Simulation summary

crystal	symmetry	system	lab value	functional	remark	result
huntite-type YFe3B4O12	R32, #155	-	-	PBE+U	-	E_f -2.6 eV per atom
ZrPtSe4	P-3m1	-2% uniaxial strain along [11-20]	-	DFT (LDA)	-	theoretical band gap 0.0 eV
Fe7Ni	Cmmm, #65	-	-	optB88-vdW	-	D(E) averaged from about 0.2 eV below to about 0.2 eV above EF 0.991 states/eV per atom; spin polarisation in the vicinity of the Fermi level 13.61 %; maximum atom-resolved spin moment 2.467 μ_B
ZrOS	P2_13, #198	-	-	DFT-PBEsol	-	VRH shear modulus G 55.04 GPa; polycrystalline Young's modulus (Hill) 146.5 GPa; elastic stiffness constant C11 212.3 GPa; elastic stiffness constant C12 110.6 GPa; elastic stiffness constant C44 58.02 GPa
ordered CrSe0.5Te0.5	Pmn2_1, #31	+2.4% strain along [100], no Poisson relaxation	-	MACE-MPA-0 (machine-learned potential)	-	E_strain 2.827 meV/atom; uniaxial stress (+ tensile, − compressive) 1.782 GPa
RuNi3Ge3Si	Pm, #6	under biaxial strain of -2.4% in the (001) plane	-	SevenNet-0 (machine-learned potential)	-	E_strain 6.238 meV/atom; average in-plane normal stress (+ tensile, − compressive) -3.131 GPa
ordered Mg0.5Zn0.5SiO3	Pmc2_1, #26	using the MgZnGe2O6 cell parameters	-	DFT (LDA)	-	directionally averaged hole effective mass (harmonic mean) 5.001 mₑ
rutile SnO2	P4_2/mnm, #136	uniaxial [001] strain of +0.8%	unstrained SnO2 (rutile, P42/mnm): highest zone-centre phonon = 776 cm⁻¹ (single crystal, B2g, Raman)	rigid-ion Morse (force field)	without LO-TO splitting	highest optical phonon frequency at Γ 856 cm⁻¹
Mg3SeTe2	I-4m2	-	-	DFT-PBEsol	-	static εr 8
Zr5Mn5Si6	P31m, #157	-	-	MACE-MPA-0 (machine-learned potential)	-	compression modulus 101 GPa
ZrBr3	P6_3/mcm, #193	-	a = 6.747, c = 6.314 Å (powder, Guinier X-ray diffraction), density = 4.52 g/cm³ (hexagonal)	r2SCAN+D3(BJ)	-	unit cell dimension a 6.770 angstrom; unit cell dimension c 6.204 angstrom; crystallographic density Dx 4.463 g/cm³; ⟨dNN⟩ 2.695 angstrom; shortest Zr–X distance (X in the first shell) 2.695 angstrom; first-shell Zr bond distance (max.) 2.695 angstrom
La2MnFeSi2	P-4m2	-	-	revTPSS	-	theoretical band gap 0.0 eV
Ga3AsSb2	P3m1, #156	-	-	MACE-MPA-0 (machine-learned potential)	-	E_f -0.2 eV per atom
CuZr	Pm-3m, #221	under biaxial strain of -1.5% in the (111) plane	-	EAM (force field)	-	E_strain 6.145 meV/atom; average in-plane normal stress (+ tensile, − compressive) -4.045 GPa
Ca2TiNbO6	P4/mmm	on the lattice of Sr2TiNbO6	-	DFT-r2SCAN	-	⟨dNN⟩ 2.122 angstrom; avg. NN distance at the Ca site (12 neighbors) 2.819 angstrom
MgZn2O3	Cm, #8	-	MgZn2O3 (alloy, P63mc): band gap = 3.99 eV (film, optical transmission)	DFT-PBEsol	-	theoretical band gap 1.2 eV
GaAlSbBi	P3m1, #156	under biaxial strain of +0.75% in the (0001) plane	-	PET-OMat-S (machine-learned potential)	-	atomic volume 32 Å³/atom
ZnGeCrO4	Pnma, #62	-	-	PBE+U	-	unit cell dimension a 10.54 angstrom; unit-cell parameter b 6.434 angstrom; unit cell dimension c 5.019 angstrom
Fe2Pt3PdNi2	Pmm2, #25	-	-	SCAN	-	theoretical band gap 0.0 eV
ordered HfTe1.5S1.5	-	2D slab, biaxial in-plane strain ε = +1%	-	DFT-PBE	-	D(E) averaged from about 0.2 eV below to about 0.2 eV above EF 0.191 states/eV per atom
YSc2AlN4	C2/m, #12	-	-	DFT-PBEsol	-	avg. NN distance at the Al site (6 neighbors) 2.189 angstrom
GaSbP2	P-4m2	-	-	DFT-PBEsol	-	crystallographic density Dx 4.341 g/cm³; ⟨dNN⟩ 2.445 angstrom; unit cell dimension a 3.895 angstrom; unit cell dimension c 6.392 angstrom; avg. NN distance at the Sb site (4 neighbors) 2.691 angstrom
PtSi	Fm-3m, #225	-	PtSi (Pnma): volume = 14.79 Å³/atom (diffraction)	DFT-PBE	-	atomic volume 16 Å³/atom
BaAl2HfO6	Imm2	on the lattice of SrAl2HfO6	-	HSE06@PBE	-	theoretical band gap 5.7 eV